Calculated properties

## NbCoB in P-62m, #189
GGA-PBEsol results
formation energy: -0.62 eV per atom

## ordered Sn0.5Si0.5O2 in C222_1, #20
GGA-PBE results
theoretical minimum direct energy gap: 2.936 eV

## IrCo2 in P-3m1, -2.4% uniaxial strain along [0001]
r²SCAN results
remark: not the ground state
density of states within about 0.2 eV of the Fermi energy: 1.013 states/eV per atom
mean magnitude of the group velocity on the Fermi surface: 3.774 10⁵ m/s
electron spin polarization in an energy window around EF: -55.95 %
maximum site-projected spin moment: 2.012 Bohr magnetons

## ordered Sn1.5Ge0.5SiN4 in Pm, #6
GGA-PBEsol results
volume: 13.4 Å³ per atom

## CoAuSi2 in Pmn21, -2.4% uniaxial strain along [100]
GGA-PBE results
longest Si bond length in the first coordination shell: 2.704 Å
average transverse strain: 0.951 %

## La2TiNbO7 in Ama2, #40
MACE-MPA-0 (machine-learned potential) results
bulk modulus B0: 97 GPa

## ScTlS2 in P6_3/mmc, #194, -2% (10-10) biaxial strain
PET-OMAD-S (machine-learned potential) results
volume: 21.6 Å³ per atom

## LaVO2S in P4/mmm
RPBE results
remark: not the ground state
density of states within about 0.2 eV of the Fermi energy: 0.544 states/eV per atom
electron spin polarization in an energy window around EF: 55.55 %
maximum site-projected spin moment: 1.168 Bohr magnetons

## NiSbTe4 in P2/m, #10, -1.6% (010) biaxial strain
SCAN results
theoretical band-gap energy: 0.00 eV

## WAs2 in P6_3/mmc, #194
GGA-PBEsol results
wavenumber of the lowest-lying optical phonon at the Brillouin zone centre (negative if imaginary): 45.28 cm^-1

## ordered ZnS0.25Se0.5Te0.25 in P3m1, #156
GGA-PBE results
wavenumber of the lowest-lying optical phonon at the Brillouin zone centre (negative if imaginary): 36.28 cm^-1

## Te-I
MS2 results
remark: doubtful: the gap is so narrow that the bands may be crossed or inverted
theoretical band-gap energy: 0.10 eV
measured: band gap 0.33 eV (hexagonal)

## Nb3P in I-42m, at 10 GPa
GGA-PBEsol results
remark: doubtful: the average over energy may be far from the value at the Fermi level itself, and can even change the other way
density of states within about 0.4 eV of the Fermi energy: 0.813 states/eV per atom

## MnFeNi in I4mm, #107, +1.5% (001) biaxial strain
GGA-PBEsol results
volume: 10.3 Å³ per atom

## L12 Ni3Pt
GGA-PBEsol results
volume: 11.7 Å³ per atom

## InB7N8 in Amm2
vdW-DF2 results
volume: 10.9 Å³ per atom

## In2AlP2As in Cm, #8, ε_[010] = +1%, uniaxial
GGA-PBEsol results
longest Al bond length in the first coordination shell: 2.453 Å
average transverse strain: -0.280 %

## tetragonal perovskite BaTiO3, -3% (100) biaxial strain
revPBE results
theoretical minimum direct energy gap: 2.100 eV
measured: unstrained BaTiO3 (P4mm): smallest direct gap 3.05 eV (298 K, optical absorption)

## SiC in P6_3/mmc, #194, ε_[11-20] = -2%, uniaxial
CHGNet 0.3.0 (machine-learned potential) results
wavenumber of the lowest-lying optical phonon at the Brillouin zone centre (negative if imaginary): 306.3 cm^-1

## BaNb2P2O11 in R-3m, #166
PET-OMat-S+D3(BJ) (machine-learned potential) results
remark: without LO-TO splitting
highest-frequency Γ mode without LO–TO splitting: 1136 cm^-1

## cubic perovskite CsCaF3
GGA-PBE results
remark: doubtful
direction-averaged hole mass mh (harmonic mean): 3.663 m_e

## Hf5WN6 in P4/mmm, #123
MACE-MPA-0 (machine-learned potential) results
bulk modulus B0: 302 GPa

## B3As2Sb in Imm2, #44
HSE06@PBE results
theoretical minimum direct energy gap: 2.038 eV

## Ba2TiTaO6 in P4/mmm, +2% biaxial strain in the (001) plane, other dimensions held
GGA-PBE results
net magnetization: 0.04 Bohr magnetons per atom

## LaYO3 in P3m1, #156, -2.4% (11-20) biaxial strain
GGA-PBE results
static dielectric constant ε0: 22.8
measured: LaYO3 (Pnma): static permittivity 29 (film, La2O3 and Y2O3 combined 1:1)

## FeCdIn8 in C222, #21, shear strain of +5.4% between the [010] and [100] directions
WC results
density of states within about 0.2 eV of the Fermi energy: 0.582 states/eV per atom
electron spin polarization in an energy window around EF: -33.78 %
maximum site-projected spin moment: 2.087 Bohr magnetons
elastic strain energy: 2.037 meV per atom
shear component of the stress tensor: 0.498 GPa

## Ga3SbAs2 in P3m1
PET-MAD-S 1.6 (machine-learned potential) results
second-order elastic constant C44: 33.11 GPa
ν_VRH: 0.240
theoretical Vickers hardness (Hv, empirical model): 5.523 GPa
longitudinal sound velocity vl (polycrystalline): 4.468 km/s
S-wave velocity of the polycrystalline material: 2.612 km/s
θD from the mean sound velocity: 295.6 K

## YSc2In3N6 in Imm2, #44
PET-OMAD-S (machine-learned potential) results
S-wave velocity of the polycrystalline material: 3.986 km/s
θD from the mean sound velocity: 568.7 K

## CuS in P42/mmc, +0.8% uniaxial strain along [100]
WC results
density of states within about 0.2 eV of the Fermi energy: 0.378 states/eV per atom
mean magnitude of the group velocity on the Fermi surface: 6.440 10⁵ m/s

## ordered HfSn0.5Si0.5O4 in I-4m2, #119, -3% (001) biaxial strain
GGA-PBE results
direction-averaged hole mass mh (harmonic mean): 1.442 m_e
elastic strain energy: 25.44 meV per atom
avg. in-plane stress (+ = tension): -11.38 GPa

## ordered Hg0.5Mg0.5S0.75Se0.25 in P3m1, #156
SevenNet-l3i5 (machine-learned potential) results
remark: without LO-TO splitting
highest-frequency Γ mode without LO–TO splitting: 333 cm^-1

## Pd in Fm-3m, at 5 GPa
GFN1-xTB (tight binding) results
volume: 15.3 Å³ per atom
measured: Pd (Fm-3m) at ambient pressure: volume 14.75 Å³/atom (diffraction)